DFT results

Crystal & Space group & Functional & Remark & Enthalpy of formation [eV atom⁻¹] & experimental value \\
\hline
Hf2ZrTaSi4 & Pmm2 & r2SCAN meta-GGA & - & -0.42 & - \\
Hf3W3Si2C4 & P3m1 & DFT (PBEsol) & - & -0.40 & - \\
Ba$_{2}$ZrPbO$_{6}$ & Fm$\bar{3}$m, no. 225 & MACE-MPA-0 (machine-learned potential) & - & -2.62 & - \\
strontium hafnium ruthenium oxide (Sr2HfRuO6) & P4/mcc & SevenNet-0 (machine-learned potential) & - & -2.59 & - \\
Ta2NbCN2 & P3m1 & PET-OMAD-S (machine-learned potential) & - & -1.03 & - \\
CuZn2AlS4 & I-42m & PET-MAD-S 1.6 (machine-learned potential) & - & -1.01 & - \\
TlAu$_{3}$S$_{2}$ & C2/m, no. 12 & DFT (PBE) & - & -0.08 & - \\
ordered Si$_{0.5}$Sn$_{0.5}$ & P6$_{3}$mc, no. 186 & DFT (PBEsol) & - & 0.15 & - \\
InAlO$_{3}$ & Cm, no. 8 & DFT (PBE) & - & -2.14 & - \\
Ga3Al2N5 & I-4m2 & PET-OMat-S (machine-learned potential) & - & -0.89 & - \\
Mg$_{2}$Ni & I4/mcm, no. 140 & TPSS & doubtful: it includes the strain energy of another functional's geometry & -0.11 & Mg2Ni (P6222): formation enthalpy = -39.7 kJ/mol (by calorimetry) \\
WVN$_{2}$ & P$\bar{3}$m1, no. 164 & DFT (PBEsol) & - & -0.88 & - \\